r²SCAN gives Ge1 O4 Si1 (P-421m, #113) a calculated lowest direct bandgap of 3.755 eV. PBE+D3(BJ) gives Bi1 Sb2 Sc1 Te6 (Pm, #6) a calculated lowest direct bandgap of 0.539 eV. vdW-DF2 predicts that the (110) surface of Cs2Au2Br3Cl3 (Fmm2) (12.0 Å film) (remark: doubtful: the k-mesh, or the interpolation on it, may be too coarse) has a calculated lowest direct bandgap of 0.877 eV. HSE06@PBE predicts that the (0001) face of quartz (silica) (P3221, #154) (film thickness 9.1 Å) has a calculated lowest direct bandgap of 5.600 eV. As measured, bulk SiO2 (P42/mnm) has an optical gap of 8.75 eV (single crystal, 290 K, optical absorption threshold). LDA gives a 2D sheet of In2 S1 Se1 (P-3m1, #164) (number of layers: 2) a calculated lowest direct bandgap of 1.144 eV. r2SCAN+D3(BJ) predicts that the (101) face of ZrO2 (zirconia) (P42/nmc, #137) (film thickness 11.8 Å) has a calculated lowest direct bandgap of 4.316 eV. In experiments on ZrO2 (tetragonal, P42/nmc), the smallest direct gap is 5.87 eV (film, nanostructure, 5 nm layers in Al2O3 nanolaminate, Al2O3 absorption subtracted, optical transmission and reflection). GGA-PBE predicts that the scandium aluminum nitride ScAlN2 (P3m1, #156) has a calculated lowest direct bandgap of 3.328 eV. GGA-PBE predicts that As2 Ga1 In3 P2 (010) (Cm, #8) (film thickness 10.4 Å) has a calculated lowest direct bandgap of 1.034 eV. HSE06@PBE gives the (10-10) face of indium aluminum nitride In5AlN6 (P31m, #157) (film thickness 15.6 Å) a calculated lowest direct bandgap of 1.362 eV. HSE predicts that the (110) surface of MgPb4SnS6 (P2/m) (3.6 Å film) has a calculated lowest direct bandgap of 1.487 eV. GGA-PBE predicts that a 2D sheet of Sb4 Se3 Te3 (C2/m, #12) (number of layers: 2) has a calculated lowest direct bandgap of 0.409 eV. HSE06@PBE gives 3C-aluminum nitride (110) (film thickness 10.8 Å) a calculated lowest direct bandgap of 4.065 eV. Experimentally, AlN (F-43m) has a smallest direct gap of 5.93 eV (film, spectroscopic ellipsometry).